Calculated properties

Calculations on monoclinic Co7NiGe4 (space group C2/m) with hybrid DFT (HSE06) (remark: doubtful: the cell isn't fully relaxed) yield a volume of 11.8 A^3/atom.
Calculations on NbCuAl (space group Imma) with DFT-PBEsol yield a volume of 14.3 A^3/atom.
Calculations on Ag5Ge (space group R32) with MACE-MPA-0 (machine-learned potential) yield a volume of 18.0 A^3/atom.
With DFT (r2SCAN), we obtain for wurtzite ZnS (biaxial ε∥ = +3%, (11-20) plane) a volume of 20.2 A^3/atom. In experiments on unstrained ZnS (P63mc), the volume is 19.81 Å³/atom (diffraction).
With DFT-PBEsol, we obtain for chalcopyrite CuGaS2 (space group I-42d) (+1.5% uniaxial strain along [100]) a volume of 18.4 A^3/atom. In experiments on unstrained CuGaS2 (I-42d), the volume is 18.72 Å³/atom (diffraction).
With PET-OMAD-S+D3(BJ) (machine-learned potential), we obtain for Na2AuCuSe2 (space group C2/m) a volume of 22.6 A^3/atom.
With DFT (r2SCAN), we obtain for orthorhombic HfTiNi2Si2 (space group Amm2) a volume of 14.4 A^3/atom.
With DFT (r2SCAN), we obtain for hexagonal Ni2Ge (space group P63/mmc) (uniaxially strained by -0.8% along [11-20]) a volume of 11.5 A^3/atom.
Calculations on trigonal Ga6P2AsSb3 (space group P3m1) (biaxial ε∥ = -1%, (0001) plane) with PET-MAD-S 1.6 (machine-learned potential) yield a volume of 24.5 A^3/atom.
Calculations on trigonal In4Al2NAs5 (space group P3m1) (at 1.5 gigapascals) with DFT-PBEsol yield a volume of 23.5 A^3/atom.
With DFT-PBEsol, we obtain for UCo5Si3 (space group P4/mmm) (+0.75% biaxial strain in the (001) plane) a volume of 12.4 A^3/atom.
Calculations on monoclinic Sc3Pt4Zn2 (space group C2/m) with hybrid DFT (HSE06) yield a volume of 17.0 A^3/atom.
Calculations on FeAlSn (space group I4mm) with DFT (r2SCAN) yield a volume of 15.5 A^3/atom.
Calculations on monoclinic Nb4Ru5Pt (space group C2/m) with hybrid DFT (HSE06) yield a volume of 15.3 A^3/atom.
With PET-OMat-S (machine-learned potential), we obtain for monoclinic Co2RuPd (space group P21/m) a volume of 12.9 A^3/atom.
Calculations on orthorhombic Ga3AlPAs3 (space group Pmm2) (uniaxially strained by -3% along [100]) with GFN1-xTB (tight binding) yield a volume of 22.7 A^3/atom.